DFT results

Task: estimate the rev-vdW-DF2 result for ordered Hf₀.₅Zr₀.₂₅Ti₀.₂₅Se₂ (P3̄m1) (under biaxial strain of -2.4% in the (0001) plane).
Answer: density of states within about 0.4 eV of the Fermi energy 0.228 states/eV per atom, E_strained − E_unstrained 11.71 meV atom⁻¹ and average of the two in-plane principal stresses (tension taken as positive) -3.220 GPa

Task: estimate the PW91 result for Ba₂PbTiO₆ (Fm3̄m) (remark: doubtful).
Answer: directionally averaged hole effective mass (harmonic mean) 1.262 m_0

Measurements on In2S3 (I41/amd) find a formation enthalpy of -355.6 kJ/mol, or -0.7371 eV/atom (298 K).
Task: estimate the LDA result for In2S3 (Cc) (remark: doubtful: it includes the strain energy of another functional's geometry).
Answer: formation energy per atom -0.63 eV/atom

Task: estimate the MACE-MPA-0 (machine-learned potential) result for BNbC₂ (R3m) (remark: doubtful: it relaxed to a cell whose proportions differ from the given one's by over 8%; without LO-TO splitting).
Answer: highest phonon wavenumber at q = 0 (without LO–TO splitting) 730 1/cm

Q: What does PET-OMat-S+D3(BJ) (machine-learned potential) give for Y₂Sc₃N₅ (R3̄m) (under biaxial strain of +1% in the (0001) plane)?
A: The E_strained − E_unstrained is 3.137 meV atom⁻¹ and the average of the two in-plane principal stresses (tension taken as positive) is 3.993 GPa.

Q: What does MS2 give for BaFe₂PSb (I4mm) (lattice parameters set to BaFe₂PAs values)?
A: The density of states within about 0.2 eV of the Fermi energy is 0.581 states/eV per atom.

Task: estimate the r2SCAN result for Ca₃Hg₂ (P4/mbm) (lattice parameters set to Sr₃Hg₂ values) (remark: doubtful).
Answer: density of states within about 0.2 eV of the Fermi energy 0.840 states/eV per atom

Task: estimate the PBEsol+D3(BJ) result for ordered SnS₁.₅Se₀.₅ (P3m1) (under biaxial strain of +1% in the (0001) plane).
Answer: E_strained − E_unstrained 1.801 meV atom⁻¹ and average of the two in-plane principal stresses (tension taken as positive) 1.450 GPa

Measurements on LaAl2 (Fd-3m) find a formation enthalpy of -36 kcal/mol (298 K).
Task: estimate the PET-MAD-S 1.6 (machine-learned potential) result for MgCu2-type LaAl₂.
Answer: formation energy per atom -0.54 eV/atom

In the lab, GaN (P63mc) shows a highest zone-centre phonon of 692 cm⁻¹ (300 K, inelastic x-ray scattering).
Q: What does PBE give for wurtzite GaN (remark: without LO-TO splitting)?
A: The highest phonon wavenumber at q = 0 (without LO–TO splitting) is 656 1/cm.

Task: estimate the PBEsol result for Hf₃ZrCN₃ (Pm).
Answer: a 5.428 Å, lattice parameter b 3.157 Å, c-axis length 5.457 Å, crystallographic density Dx 12.09 g cm⁻³, average nearest-neighbour interatomic distance 2.257 Å and conventional unit cell angle β 90.07 degrees

Task: estimate the MACE-MPA-0 (machine-learned potential) result for Cs2AgScF6 (Fm-3m) (on the lattice of Cs2AgGaF6) (remark: without LO-TO splitting).
Answer: highest phonon wavenumber at q = 0 (without LO–TO splitting) 493 1/cm

Q: What does PBEsol give for WMo₂Si₆ (C222) (uniaxial strain ε = +1% along [100])?
A: The E_strained − E_unstrained is 1.580 meV atom⁻¹ and the longitudinal stress in uniaxial tension (+) or compression (−) is 3.781 GPa.

Task: estimate the LDA result for Pb3SeTe2 (P-3m1).
Answer: volume per atom 31.2 Å³ per atom

Q: What does PBEsol give for Ti₂CN (Pmmm) (chemically ordered, P4/mmm)?
A: The a is 3.009 Å, the lattice parameter b is 4.251 Å, the c-axis length is 9.019 Å, the crystallographic density Dx is 5.258 g cm⁻³ and the average nearest-neighbour interatomic distance is 2.125 Å.

In the lab, In0.5Ga0.5Sb (alloy, F-43m) shows a band gap of 0.34 eV.
Q: What does WC give for ordered In₀.₅Ga₀.₅Sb (Ima2)?
A: The calculated bandgap is 0.00 eV.